GGA-PBEsol run on La1 Si2 Zn3 [P6/mmm], initial space group P63/mcm finished: mean density of states in a window of roughly ±0.4 eV centred on EF = 0.440 states/eV per atom, energy relative to the P6/mmm phase = 2.72 meV atom⁻¹
LDA run on LaCu2 [P6/mmm] (remark: without LO-TO splitting) finished: ω_max(Γ) = 199 cm⁻¹
TPSS run on Ge2HfTiO6 [Fm-3m] (remark: doubtful) finished: reciprocal of the direction-averaged inverse hole effective mass = 1.546 m0
GGA-PBEsol run on Ge3 Si1 [Cm], -1.5% equibiaxial strain in (001) finished: unit cell dimension a = 12.96 Å, b = 3.920 Å, cell length c = 11.32 Å, crystal density = 4.699 g/cc, average nearest-neighbor distance ⟨dNN⟩ = 2.393 Å, smallest first-neighbour distance of germanium = 2.381 Å
SevenNet-0 (machine-learned potential) run on Al5 Cu1 Ni4 [P4/m] finished: mean atomic volume = 12.3 A^3/atom
r²SCAN run on copper indium disulfide (CuInS2) [R-3m] (remark: doubtful) finished: mean density of states in a window of roughly ±0.2 eV centred on EF = 0.253 states/eV per atom
rSCAN run on Al2WMo [C2/m] finished: mean density of states in a window of roughly ±0.2 eV centred on EF = 0.486 states/eV per atom, average electron speed at the Fermi level = 6.752 10⁵ m/s
GGA-PBE run on K3W4O12 [Im-3m], at 16 GPa finished: mean atomic volume = 12.0 A^3/atom
GGA-PBEsol run on CaAl2HfO6 [R32] finished: calculated energy gap = 3.85 eV
GGA-PBE run on Co1 Ir1 Rh1 Ta1 [Pmmm] finished: heat of formation = -0.49 eV/atom
GGA-PBE run on magnesium monosulfide (MgS) [P3m1], (0001) plane strained biaxially by +2%, remaining dimensions unchanged finished: calculated energy gap = 3.10 eV
PET-MAD-S 1.6+D3(BJ) (machine-learned potential) run on Ca3 F8 Mg1 [Cmmm], -2% equibiaxial strain in (010) finished: strain energy = 6.609 meV atom⁻¹, average of the two in-plane principal stresses (tension taken as positive) = -4.333 GPa
PBEsol+D3(BJ) run on Cd1 Ge1 Se3, two-dimensional structure (remark: doubtful) finished: E_vac − EF = 6.13 eV
CHGNet 0.3.0 (machine-learned potential) run on SiC [P63/mmc] (remark: without LO-TO splitting) finished: ω_max(Γ) = 632 cm⁻¹; vs measured: SiC (3C (zinc blende), F-43m): highest zone-centre phonon = 797.5 cm⁻¹ (292 K, FTIR reflectance)
rSCAN run on Ge1 O4 Ti1 [Cmmm] finished: calculated energy gap = 1.64 eV
GGA-PBEsol run on Al1 Ga1 In2 P4 [I-4] finished: crystal density = 4.136 g/cc, average nearest-neighbor distance ⟨dNN⟩ = 2.407 Å, unit cell dimension a = 5.665 Å, cell length c = 11.26 Å, mean P-site bond distance (CN = 4) = 2.451 Å
GLLB-SC run on SnGa4Se7 [Pc], +0.5% uniaxial strain along [001] finished: calculated minimum direct band gap = 2.848 eV; vs measured: unstrained SnGa4Se7 (Pc): band gap = 2.55 eV
GGA-PBEsol run on VOCl, sheet, +1.2% biaxial strain in its plane finished: E_vac − EF = 5.29 eV
GGA-PBEsol run on O8 Si3 Sn1 [P3] (remark: doubtful) finished: reciprocal of the direction-averaged inverse hole effective mass = 2.371 m0
GGA-PBE run on Pb3Ti2SnO9 [Cm], -0.75% biaxial strain in the (001) plane finished: unit cell dimension a = 11.13 Å, b = 5.431 Å, cell length c = 7.348 Å, crystal density = 7.498 g/cc, average nearest-neighbor distance ⟨dNN⟩ = 2.020 Å, smallest first-neighbour distance of oxygen = 1.738 Å
PBEsol+SOC run on Al1 In1 Sb2 [Cm] finished: mean density of states in a window of roughly ±0.2 eV centred on EF = 0.442 states/eV per atom
HSE run on C1 N1 Th1 [C2/m], -2% equibiaxial strain in (100) finished: calculated minimum direct band gap = 2.588 eV
GGA-PBEsol run on magnesium germanium nitride (MgGeN2) [R3m] finished: calculated energy gap = 0.20 eV; vs measured: MgGeN2 (Pna21): band gap = 4.28 eV (film, optical transmittance)
PBE+D3(BJ) run on Hf3 S6 Se2 Zr1 [Pm], (001) plane strained biaxially by +4.5%, remaining dimensions unchanged finished: average electron effective mass = 0.66 m0